Computed values

## Sc$_{2}$MnFeIr$_{2}$Al$_{2}$ (space group P$\bar{4}$m2, No. 115)
r2SCAN+rVV10 results
remark: doubtful
heat of formation: -0.66 eV atom⁻¹

## C12H8AuN5O3 (space group C2)
r2SCAN+D3(BJ) results
computed minimum direct band gap: 1.551 eV

## TiIr$_{4}$Cu (space group F$\bar{4}$3m, No. 216)
PBEsol+SOC results
density of states within about 0.2 eV of the Fermi energy: 1.075 states/eV per atom

## MoAl5 (space group R32)
r2SCAN results
atomic volume: 15.1 A^3/atom
lab value: MoAl5 (R-3c): volume 15.47 Å³/atom (diffraction)

## rock-salt ScN, +1.5% equibiaxial strain in (110)
r2SCAN results
atomic volume: 11.6 A^3/atom
lab value: unstrained ScN (Fm-3m): volume 11.46 Å³/atom (diffraction)

## TaNb$_{5}$Co$_{4}$Ni$_{2}$ (space group Imm2, No. 44)
r2SCAN results
density of states within about 0.4 eV of the Fermi energy: 0.748 states/eV per atom
spin polarisation in the vicinity of the Fermi level: 20.05 %
maximum atom-resolved spin moment: 1.343 μ_B

## BaAg$_{2}$SnSe$_{2}$Te$_{2}$ (space group Fmm2, No. 42)
LDA results
density of states within about 0.2 eV of the Fermi energy: 0.026 states/eV per atom

## MgHg$_{2}$Be$_{2}$Te$_{5}$ (space group R3m, No. 160), at 1 gigapascals
r2SCAN results
length of lattice vector a: 4.333 angstrom
c-axis lattice parameter: 107.9 angstrom
ρ: 6.141 g/cm^3
mean nearest-neighbor separation: 2.590 angstrom
d$_{min}$(Mg–first shell): 2.717 angstrom
distance from magnesium to the furthest atom in its first coordination sphere: 2.773 angstrom

## CaMo2O4 (space group I41/amd)
SCAN+rVV10 results
atomic volume: 11.9 A^3/atom

## C20H19NO4 (space group P-1), -3.6% biaxial strain in the (010) plane, other dimensions held
rVV10 results
remark: doubtful
reciprocal of the direction-averaged inverse hole effective mass: 3.442 m₀

## SrVNiAs$_{2}$ (space group I$\bar{4}$m2, No. 119)
LDA results
total magnetic moment per atom: 0.19 μ_B/atom

## NiIr$_{2}$Cu$_{3}$ (space group Pmmm, No. 47)
r2SCAN results
lowest zone-center optical phonon frequency (negative if imaginary): 74.74 cm^-1

## SnO (space group Pmn2$_{1}$, No. 31), [001]–[010] shear strain: +3.6%
HSEsol results
computed minimum direct band gap: 2.692 eV
lab value: unstrained SnO (P4/nmm): smallest direct gap 2.5 eV

## ZrAgAl (space group P$\bar{6}$2m, No. 189)
r2SCAN results
remark: without LO-TO splitting
highest Γ-point phonon frequency: 320 cm^-1

## Ag3PSe4 (space group Pmn21), +3% biaxial strain in the (001) plane, other dimensions held
PBEsol results
computed minimum direct band gap: 0.375 eV

## Hf2MoCd (space group P4/mmm)
PBEsol results
lowest zone-center optical phonon frequency (negative if imaginary): 85.56 cm^-1

## Ge$_{2}$STe (space group R3m, No. 160), +0.75% equibiaxial strain in (0001)
PBEsol results
energy difference ΔE with respect to the unstrained lattice: 0.788 meV/atom
⟨σ$_{∥}$⟩ (tension positive): 0.840 GPa

## NaZnAsO4 (space group I-4)
HSE06 results
computed bandgap: 4.92 eV

## CrCu$_{4}$ (space group P$\bar{1}$, No. 2)
BEEF-vdW results
remark: not the ground state
total magnetic moment per atom: 0.00 μ_B/atom

## Ca4Rh2Au2CN (space group I4/mmm), on the lattice of Sr4Rh2Au2CN
r2SCAN results
incompressibility: 45 GPa

## VMoMnGe (space group F$\bar{4}$3m, No. 216)
MACE-MPA-0 (machine-learned potential) results
remark: not the ground state
lowest zone-center optical phonon frequency (negative if imaginary): 162.0 cm^-1

## Mg$_{2}$LuTaO$_{6}$ (space group R3, No. 146)
r2SCAN results
remark: doubtful
reciprocal of the direction-averaged inverse hole effective mass: 1.965 m₀

## NiSeO$_{3}$ (space group Pnma, No. 62), -4.5% (001) biaxial strain, out-of-plane dimension fixed
HSE06 results
remark: not the ground state
effective mass of electrons: 1.04 m₀

## SrAuAs (space group P$\bar{6}$m2, No. 187), +1.2% equibiaxial strain in (0001)
HSE03+SOC results
computed bandgap: 0.00 eV

## CdAl$_{4}$Sb$_{4}$Se (space group R3m, No. 160)
SevenNet-0 (machine-learned potential) results
incompressibility: 48 GPa

## ScMnSn (space group Pnma, No. 62)
r2SCAN results
total magnetic moment per atom: 0.00 μ_B/atom

## Mn$_{7}$Co (space group I4/mmm, No. 139)
SevenNet-0 (machine-learned potential) results
heat of formation: -0.01 eV atom⁻¹

## Ag4Co (space group Ibam)
EAM (force field) results
atomic volume: 16.6 A^3/atom

## Fe$_{4}$PtAl$_{5}$ (space group P4/mmm, No. 123)
WC results
density of states within about 0.2 eV of the Fermi energy: 0.846 states/eV per atom
spin polarisation in the vicinity of the Fermi level: -55.61 %
maximum atom-resolved spin moment: 0.754 μ_B

## Ge$_{2}$ZrSnO$_{6}$ (space group P4/mmm, No. 123)
WC results
atomic volume: 13.5 A^3/atom

## Ti$_{2}$Al$_{3}$ (space group I4/mmm, No. 139)
LAK results
density of states within about 0.2 eV of the Fermi energy: 0.619 states/eV per atom

## C10H8 (space group P21/c), at 1 GPa
HSE06+D3 results
computed bandgap: 3.88 eV
lab value: C10H8 (P21/c) at ambient pressure: band gap 5.0 eV (lower end of the quoted range of measured gaps)